At the LDA+U level, MgV2O5 [Cmcm] (at 12 GPa) shows a largest spin moment on one atom of 0.998 μB.

At the HSE06 level, PtTi [C2/m] (remark: doubtful: it includes the strain energy of another functional's geometry) shows an energy relative to the P213 structure of -42.43 meV/atom.

According to SCAN+rVV10, CaCuAs [P6̄m2] has a volume of 19.9 Å³ per atom.

According to HSE12, PdSiSe [Pca21] has a theoretical smallest direct gap of 1.031 eV.

According to MACE-MPA-0 (machine-learned potential), NbZr₂N [Immm] has a bulk modulus of 130 GPa.

According to HSE06, Ba5Al6 [P-6m2] has a volume of 32.6 Å³ per atom.

At the r²SCAN level, CoNiAl₂ [Fm3̄m] (constrained to the NiAgAl₂ lattice) shows a mean distance to the nearest neighbour of 2.619 Å and a mean distance from the Co site to its 8 nearest neighbours of 2.619 Å.

According to MACE-MPA-0 (machine-learned potential), TiNb2TaC4 [P2/m] (+1.2% shear strain between [100] and [010]) has an energy relative to the unstrained cell of 0.986 meV/atom and a shear stress of 2.385 GPa.

At the PBEsol level, MgSc₅Ni₃Ag₃ [Imm2] shows a density of states within about 0.4 eV of the Fermi level of 0.685 states/eV per atom.

At the HSE06 level, MgCu₂In₂S₅ [Cm] (remark: doubtful: it includes the strain energy of another functional's geometry) shows an energy relative to the Cm order of 62.87 meV/atom.

As measured, CClN (Pmmn) at ambient pressure has a volume of 21.63 Å³/atom (diffraction). According to HSE06+D3, CClN [I4mm] (pressure: 2 GPa) has a volume of 20.1 Å³ per atom.

According to CHGNet 0.3.0 (machine-learned potential), rhombohedral BiFeO₃ (applied [11̄00]–[112̄0] shear of +3.6%) has an energy relative to the unstrained cell of 1.850 meV/atom and a shear stress of 1.257 GPa.

At the PBEsol level, Ni2In3Bi [Fmm2] shows a lowest optical phonon at the zone centre (negative if imaginary) of 84.00 cm⁻¹.

When unstrained MgGeO3 (phase not stated) is measured, the refractive index is 1.741 (at 589 nm, least principal value). According to HSE06, CaIrO3-type MgGeO₃ ((100) biaxial strain, ε = +1%) has an onset of strong absorption (10 per μm) of 5.933 eV, a reflectance at 589 nm of 8.912 %, a refractive index at 589 nm of 1.851, an extinction coefficient at 589 nm of 0.000, a refractive index at 193 nm of 2.080 and an extinction coefficient at 193 nm of 0.217.

At the PBEsol level, Ni₅Cu₂Al₇ [Cmmm] shows a lattice constant a of 4.062 Å, a lattice constant b of 28.42 Å, a lattice constant c of 2.912 Å, a density of 6.021 g/cm³ and a mean distance to the nearest neighbour of 2.480 Å.

According to MS1, Cd3MnS3Se [Amm2] (+1% biaxial strain in the (001) plane) has a magnetic moment of 0.62 μB per atom.

According to r²SCAN, TiFe₆Ge₄Si₂ [P6/mmm] (remark: doubtful: this method may have relaxed the cell to another structure than the given one) has a formation energy of -0.15 eV per atom.

According to PBEsol, Ta₄Ti₃ [P6/mmm] (remark: doubtful: the cell is unstable against strain in DFT) has a shear modulus (Hill average) of 25.68 GPa, a Young's modulus (Hill average) of 73.15 GPa, an elastic constant C11 of 186.1 GPa, an elastic constant C12 of 130.7 GPa, an elastic constant C13 of 144.6 GPa and an elastic constant C33 of 270.8 GPa.

According to r²SCAN, SrPbNb₄O₁₂ [P2/m] has a density of 5.875 g/cm³, a mean distance to the nearest neighbour of 1.973 Å, a lattice constant a of 5.863 Å, a lattice constant b of 3.854 Å, a lattice constant c of 10.74 Å and a β of the conventional cell of 90.14 °.

At the GW (G₀W₀@r2SCAN) level, In₂Al₃PAs₄ [Imm2] shows a theoretical smallest direct gap of 1.972 eV.

According to HSE06, GaSbAl4N2P4 [Cm] has a formation energy of -0.51 eV per atom.

At the PBEsol level, Ti₆NiBi₂ [P6̄2m] shows a density of states within about 0.2 eV of the Fermi level of 0.918 states/eV per atom, a shear modulus (Hill average) of 59.22 GPa, a Young's modulus (Hill average) of 152.0 GPa, an elastic constant C11 of 198.2 GPa, an elastic constant C12 of 93.16 GPa and an elastic constant C13 of 80.81 GPa.

At the rVV10 level, C₅H₁₂Cl₂N₂Pd [P2₁2₁2₁] (pressure: 3 GPa) (remark: doubtful) shows an electron effective mass of 6.34 electron masses.

According to PBEsol+DMFT, TaMnIr₂ [Pmmm] (pressure: 4 GPa) (remark: not the ground state) has a largest lasting moment of a d shell in the paramagnet of 1.928 μB and a largest instantaneous moment of a d shell of 2.631 μB.